- TiCa2GeAs4 (space group #82): PET-OMAD-S (machine-learned potential) elastic modulus C11 106.3 GPa, elastic modulus C12 56.88 GPa, elastic modulus C13 30.91 GPa, elastic modulus C33 30.19 GPa, elastic modulus C44 2.40 GPa
- Zr3GeO8 (space group #215): HSE06@PBE theoretical electronic band gap 6.12 eV
- Ga3N2As (space group #156), under biaxial strain of +1% in the (0001) plane, other dimensions fixed: r2SCAN DOS within ~0.2 eV of E_F 0.084 states/eV per atom, E_strain 2.597 meV atom⁻¹, avg. in-plane stress (+ = tension) 2.824 GPa
- W3Ti (space group #12): PBEsol DOS within ~0.2 eV of E_F 0.681 states/eV per atom
- cubic potassium cadmium fluoride (space group #221): PBE lowest zone-center optical phonon frequency (negative if imaginary) -34.00 cm^-1, mean clamped-ion dielectric constant 2.288, directionally averaged long-wavelength refractive index 1.513, Δn (n_e − n_o) 0.000 [lab value: KCdF3 (Pnma): refractive index 1.46 (at 589 nm)]
- NbTiBa2O6 (space group #123), lattice fixed to that of Sr2TiNbO6: PBE ⟨d_NN⟩ 2.157 Å, mean distance d_avg of the 12 nearest atoms from the Ba site 2.833 Å
- Zn2BeS2Se (space group #156): PET-OMAD-S (machine-learned potential) lowest zone-center optical phonon frequency (negative if imaginary) 54.78 cm^-1
- magnesium zirconate (MgZrO3) (space group #99): PBEsol theoretical electronic band gap 2.27 eV
- InLiSi2O6 (space group #25): PBEsol m_e* 0.42 m0
- B20 osmium monosilicide: r2SCAN B_0 225 GPa
- TiHfBa2O6 (space group #25): LDA cell parameter a 4.052 Å, lattice parameter b 8.024 Å, c-axis lattice parameter 4.091 Å, D_calc 7.453 g/cm^3, ⟨d_NN⟩ 2.124 Å
- TaWMoAl (space group F-43m): SevenNet-l3i5 (machine-learned potential) B_0 237 GPa
- fluorite CdF2 (space group Fm-3m), +2.4% biaxial strain in the (111) plane, other dimensions held: PET-OMat-S+D3(BJ) (machine-learned potential) E_strain 9.107 meV atom⁻¹, avg. in-plane stress (+ = tension) 4.284 GPa
- 3C-SiC (space group F-43m), +1% biaxial strain in the (111) plane, other dimensions held: GFN1-xTB (tight binding) theoretical electronic band gap 1.91 eV [lab value: unstrained SiC (β (cubic, diamond-type), F-43m): band gap 2.2 eV]
- antifluorite sodium selenide, under uniaxial strain of -1% in the [001] direction: MS2 E_strain 0.373 meV atom⁻¹, uniaxial stress (tension positive) -0.408 GPa
- CoV2ScH6 (space group #38): r2SCAN+rVV10 (remark: doubtful: it includes the strain energy of another functional's geometry) E_f -0.19 eV per atom
- hexagonal sodium antimonide, ε_biax = -2.4% in the (11-20) plane: SevenNet-l3i5 (machine-learned potential) volume 29.0 A^3/atom [lab value: unstrained Na3Sb (P63/mmc): volume 29.48 Å³/atom (diffraction)]
- SnZrBa2O6 (space group #225): PBEsol E_f -2.87 eV per atom
- NiCoFe (space group #107), ε_biax = -1% in the (100) plane: PBE volume 11.1 A^3/atom
- TiWMoZrO8 (space group #6): PET-OMat-S (machine-learned potential) (remark: doubtful: it relaxed to a cell whose proportions differ from the given one's by over 8%; without LO-TO splitting) maximum zone-center phonon frequency (no LO-TO splitting) 786 cm^-1
- Sc2InAlO6 (space group R3), at 6 GPa: MACE-MPA-0 (machine-learned potential) volume 11.0 A^3/atom
- cubic PZO: B3LYP theoretical direct gap E_g,dir 3.936 eV
- PbSnSeTe (space group #11): PBEsol cell parameter a 8.738 Å, lattice parameter b 4.372 Å, c-axis lattice parameter 12.42 Å, D_calc 7.453 g/cm^3, ⟨d_NN⟩ 3.031 Å, β (conventional cell) 90.07 degrees
- shandite Pb2Ni3S2: PBE E_f -0.33 eV per atom
- CoAl (space group Pmm2), -1.5% uniaxial strain along [001]: EAM (force field) (remark: doubtful: it relaxed to a cell whose proportions differ from the given one's by over 8%) E_strain 0.951 meV atom⁻¹, uniaxial stress (tension positive) -1.723 GPa
- Ba2SrTi3O9 (space group Cm), +0.75% biaxial strain in the (001) plane: PBEsol E_strain 0.474 meV atom⁻¹, avg. in-plane stress (+ = tension) 1.209 GPa
- SiGe (space group #164): PET-MAD-S 1.6 (machine-learned potential) volume 21.4 A^3/atom
- WVSn2S8 (space group C2/m): MACE-MPA-0 (machine-learned potential) G_Hill 24.15 GPa, isotropic Young's modulus in the Voigt–Reuss–Hill (VRH) scheme 59.92 GPa
- titanium monoxide (TiO) (space group #225): SCAN (remark: doubtful: it includes the strain energy of another functional's geometry) E_f -2.54 eV per atom [lab value: formation enthalpy -519.7 kJ/mol, or -2.693 eV/atom (cubic, 298 K)]
- MoWO4, isolated sheet: PBE0@PBE theoretical electronic band gap 2.57 eV
- Pb3ZrTi2O9 (space group Pmm2), +3% biaxial strain in the (100) plane, other dimensions held: LDA (remark: doubtful) m_e* 1.12 m0
- full-Heusler AlRu2Cr (space group #225): PBEsol (remark: not the ground state) volume 12.9 A^3/atom